Simulation summary

Q: What does vdW-DF-C09 give for the rubidium hafnium fluoride Rb₂HfF₆ in P3̄m1, trigonal?
A: The volume is 16.2 Å³ per atom.
Experimentally, Rb2HfF6 (P-3m1) has a volume of 17.43 Å³/atom (diffraction).

Task: estimate the r²SCAN result for ordered Si₀.₅Sn₀.₅ in P6̄m2, hexagonal.
Answer: volume 27.1 Å³ per atom

Q: What does MACE-MPA-0 (machine-learned potential) give for ordered Cd₀.₅Zn₀.₅Se₀.₅Te₀.₅ in P3m1, trigonal?
A: The volume is 29.9 Å³ per atom.

Task: estimate the LDA result for alpha-GeSe in Pnma, orthorhombic.
Answer: volume 21.4 Å³ per atom
In experiments on GeSe (Pnma), the volume is 22.91 Å³/atom (diffraction).

Q: What does PBEsol give for Pt2Si in I4/mmm?
A: The volume is 15.3 Å³ per atom.
Experimentally, it has a volume of 15.49 Å³/atom (diffraction).

Task: estimate the GFN1-xTB (tight binding) result for AlGa3SbAs3 in R3m.
Answer: volume 24.6 Å³ per atom

Task: estimate the PET-OMAD-S (machine-learned potential) result for GeSiCSn in R3m, rhombohedral.
Answer: volume 18.3 Å³ per atom

Task: estimate the PBEsol result for the cobalt nickel silicide CoNiSi₄ in R3̄m, rhombohedral.
Answer: volume 12.6 Å³ per atom

Task: estimate the PBE result for the aluminum indium nitride Al₅InN₆ in P31m, trigonal.
Answer: volume 11.4 Å³ per atom

Q: What does EAM (force field) give for the Ni-Al compound Ni₂Al₅ in R3̄m, rhombohedral?
A: The volume is 13.8 Å³ per atom.

Task: estimate the PBE result for YScAl3N5 in Imm2.
Answer: volume 10.6 Å³ per atom

Q: What does PBEsol give for wurtzite GaN in P63mc?
A: The volume is 11.4 Å³ per atom.
Experimentally, it has a volume of 11.52 Å³/atom (diffraction).

Q: What does PBE give for ordered NiGe₀.₅Si₀.₅ in P2₁/m, monoclinic?
A: The volume is 13.0 Å³ per atom.

Task: estimate the PBE result for ordered Ge₀.₅Si₂.₅N₄ in Pm, monoclinic.
Answer: volume 11.0 Å³ per atom

Task: estimate the PET-OMat-S (machine-learned potential) result for ordered Sn₀.₂₅Ge₀.₇₅Te in Cm, monoclinic.
Answer: volume 29.7 Å³ per atom

Q: What does PET-MAD-S 1.6+D3(BJ) (machine-learned potential) give for Sb₂Se₂Te in R3m, rhombohedral?
A: The volume is 28.9 Å³ per atom.
Experiment gives it a volume of 28.79 Å³/atom (diffraction).

Q: What does PBE+D3(BJ) give for Ga6TeSe3S2 in Cm?
A: The volume is 24.4 Å³ per atom.

Q: What does PBE give for the Fe-Co-Ni compound Fe₃Co₂Ni in P3̄m1, trigonal?
A: The volume is 11.5 Å³ per atom.

Q: What does PBE give for BaSrZrSnO6 in F-43m?
A: The volume is 14.7 Å³ per atom.

Task: estimate the PBE result for SnGe in F-43m.
Answer: volume 30.0 Å³ per atom

Q: What does PBEsol give for PtPdSe₂S₂ in P2₁/c, monoclinic?
A: The volume is 20.8 Å³ per atom.

Q: What does PET-MAD-S 1.6 (machine-learned potential) give for CuPt-ordered GaAs₀.₅Sb₀.₅ in R3m, rhombohedral?
A: The volume is 25.8 Å³ per atom.

Task: estimate the PET-OMat-S+D3(BJ) (machine-learned potential) result for CaBiS2F in P4/nmm.
Answer: volume 21.2 Å³ per atom

Q: What does PBE+D3(BJ) give for SrHfTe6 in Amm2?
A: The volume is 29.1 Å³ per atom.